Calculated properties

[PBEsol+SOC] BaPbMnO4 [I4mm]: largest single-site spin moment (m_max) = 2.538 μ_B, maximum absolute m_orb over all atomic sites = 0.025 μ_B
[PET-OMat-S+D3(BJ) (machine-learned potential)] Sn4HfS4Se6 [P3m1]: C44 = 8.76 GPa, Poisson's ratio (Voigt–Reuss–Hill average) = 0.254
[PBEsol] BaZrSn2O6 [P4mm]: lattice parameter a = 4.126 Å, cell parameter along the c axis = 8.325 Å, density = 6.585 g/cm3, average nearest-neighbour interatomic distance = 2.160 Å
[rev-vdW-DF2] LuSe5 [Cmcm], +1.5% biaxial strain in the (010) plane: density of states N(E) averaged over approximately E_F ± 0.4 eV = 0.560 states/eV per atom, strain energy per atom = 3.559 meV atom⁻¹, direction-averaged in-plane stress σ_ip (positive for tension) = 1.230 GPa
[PBE0] BN [F-43m], -1% biaxial strain in the (111) plane: calculated E_g^dir = 11.12 eV [experimental value: BN (hexagonal layered, P63/mmc): smallest direct gap = 6.36 eV (film, 300 K, photocurrent excitation spectroscopy)]
[SevenNet-l3i5 (machine-learned potential)] Mn2CrSi [I4/mmm] (remark: doubtful: it relaxed to a cell whose proportions differ from the given one's by over 8%): lowest Γ-point phonon frequency excluding acoustic modes (imaginary reported as negative) = 141.0 cm⁻¹
[vdW-DF-cx] CuZn [Pmmn]: atomic volume = 12.4 Å³/atom [experimental value: CuZn (Pm-3m): volume = 12.77 Å³/atom (diffraction)]
[AM05] Ta4RuAu [P4/mmm] (remark: doubtful: it includes the strain energy of another functional's geometry): E_form = -0.06 eV/atom
[HSE12s] CH2N4 [P1]: calculated E_g^dir = 7.008 eV, hole effective mass (harmonic mean over directions) = 3.388 mₑ
[GW (G0W0 from PBEsol)] BeZnSeTe [I-4m2]: calculated bandgap energy = 2.46 eV
[HSE06+D3] ZrPtS4 [P-1]: density = 5.344 g/cm3, average nearest-neighbour interatomic distance = 2.417 Å, lattice parameter a = 8.516 Å, cell parameter along the b axis = 8.624 Å, cell parameter along the c axis = 9.065 Å
[r2SCAN] Sc4AsSe4 [C2/m], cell parameters taken from Sc4AsTe4: Debye characteristic temperature from elastic data = 289.4 K
[PBEsol] Ag3PO4 [I-42m]: atomic volume = 14.0 Å³/atom [experimental value: Ag3PO4 (P-43n): volume = 13.68 Å³/atom (diffraction)]
[vdW-DF-cx] CrAs2 [Pnnm], spins parallel: largest single-site spin moment (m_max) = 1.991 μ_B
[r2SCAN] CsMg3CdP3 [Pmm2]: calculated E_g^dir = 1.858 eV
[MACE-MPA-0 (machine-learned potential)] MgLa2CoCd [P4/mmm]: C44 = 18.11 GPa, Poisson's ratio (Voigt–Reuss–Hill average) = 0.307, isotropic aggregate V_P = 3.322 km s⁻¹, aggregate shear-wave velocity V_S = 1.752 km s⁻¹, Debye characteristic temperature from elastic data = 191.6 K